- MoTi₂ (space group I4/mmm): WC density of states within about 0.2 eV of the Fermi level 1.658 states/eV per atom, mean Fermi velocity 2.579 10⁵ m/s
- CuPdSnZr (space group F-43m): AM05 density of states within about 0.2 eV of the Fermi level 0.359 states/eV per atom, mean Fermi velocity 6.338 10⁵ m/s
- PdAs₂ (palladium diarsenide) (space group Pnnm): r2SCAN density of states within about 0.2 eV of the Fermi level 0.284 states/eV per atom, Drude plasma energy (mean over directions) 3.503 eV, resistivity times mean free path, ρλ (mean over directions) 25.25 10⁻¹⁶ Ω m²
- RuB (ruthenium monoboride) (space group P6₃/mmc): SOGGA density of states within about 0.2 eV of the Fermi level 0.756 states/eV per atom, mean Fermi velocity 3.920 10⁵ m/s
- GeTi (space group Immm): r2SCAN density of states within about 0.2 eV of the Fermi level 0.762 states/eV per atom
- Hf₂NZr (space group Immm): r²SCAN+SOC density of states within about 0.2 eV of the Fermi level 0.539 states/eV per atom, mean Fermi velocity 3.386 10⁵ m/s
- Si (silicon) (space group P-62m): LAK density of states within about 0.2 eV of the Fermi level 0.410 states/eV per atom
- PrYO2 (space group R-3m): r2SCAN (remark: doubtful: the cell isn't fully relaxed) density of states within about 0.2 eV of the Fermi level 0.603 states/eV per atom, mean Fermi velocity 1.347 10⁵ m/s, spin polarisation near the Fermi level 71.12 %, largest spin moment on one atom 1.870 μB
- CuNiZr₄ (space group I422): LAK density of states within about 0.2 eV of the Fermi level 0.992 states/eV per atom
- Lu3Al (space group Pm-3m), on the lattice of La3Al: HSE06 density of states within about 0.2 eV of the Fermi level 0.777 states/eV per atom, mean Fermi velocity 4.997 10⁵ m/s
- CrGaMn₂ (space group Fm-3m): r2SCAN (remark: doubtful: the run may have ended in a false, metastable or unconverged electronic or spin state) density of states within about 0.2 eV of the Fermi level 0.890 states/eV per atom, mean Fermi velocity 3.746 10⁵ m/s, spin polarisation near the Fermi level -40.36 %, largest spin moment on one atom 3.929 μB
- AlNi₅ (space group Cmmm), uniaxial strain ∥ [001]: -4.5%: LDA density of states within about 0.2 eV of the Fermi level 1.194 states/eV per atom, spin polarisation near the Fermi level -41.25 %, largest spin moment on one atom 0.265 μB
- Co₂Ge₂Ni (space group R3m): AM05 density of states within about 0.2 eV of the Fermi level 0.505 states/eV per atom
- AlAuPd₂ (space group P4/mmm): LAK density of states within about 0.2 eV of the Fermi level 0.309 states/eV per atom, mean Fermi velocity 8.477 10⁵ m/s
- BiPSc₂ (space group P6₃/mmc): PBEsol density of states within about 0.2 eV of the Fermi level 0.660 states/eV per atom, shear modulus (Hill average) 23.58 GPa, Young's modulus (Hill average) 64.56 GPa, elastic constant C11 90.79 GPa, elastic constant C12 75.62 GPa, elastic constant C13 71.10 GPa
- AuY₄Zn (space group P4/mmm): WC density of states within about 0.2 eV of the Fermi level 1.522 states/eV per atom
- AgScY₂ (space group P4mm), keeping the Y₂ScZn lattice: HSE06 density of states within about 0.2 eV of the Fermi level 1.237 states/eV per atom, mean Fermi velocity 2.602 10⁵ m/s
- Tb₂O₂S (terbium oxysulfide) (space group P-3m1): HSE06 density of states within about 0.2 eV of the Fermi level 1.052 states/eV per atom, spin polarisation near the Fermi level -100 %, largest spin moment on one atom 5.922 μB [lab value: ordered moment 7.2 μB (single crystal, for Tb, 4.2 K, single-crystal neutron diffraction)]
- GeSi₃TaW (space group P4mm), biaxially strained by -0.8% in the (100) plane: HSE06 density of states within about 0.2 eV of the Fermi level 0.185 states/eV per atom, energy relative to the unstrained cell 2.216 meV/atom, mean in-plane stress, positive in tension -3.064 GPa
- Cd₃FeIr₂ (space group P4/mmm): BEEF-vdW (remark: not the ground state) density of states within about 0.2 eV of the Fermi level 0.716 states/eV per atom, spin polarisation near the Fermi level -54.62 %, largest spin moment on one atom 2.869 μB
- AgNiTi₂ (space group Fm-3m): HSE06 density of states within about 0.2 eV of the Fermi level 1.143 states/eV per atom, mean Fermi velocity 3.005 10⁵ m/s
- NiRhRu₂ (space group P2/m): MS-PBEl (remark: doubtful: the average over energy may be far from the value at the Fermi level itself, and can even change the other way) density of states within about 0.2 eV of the Fermi level 1.245 states/eV per atom
- CORu₂ (space group I4₁/amd): PBEsol density of states within about 0.2 eV of the Fermi level 0.938 states/eV per atom
- HgPbSnSe3 (space group P3m1): r2SCAN density of states within about 0.2 eV of the Fermi level 0.085 states/eV per atom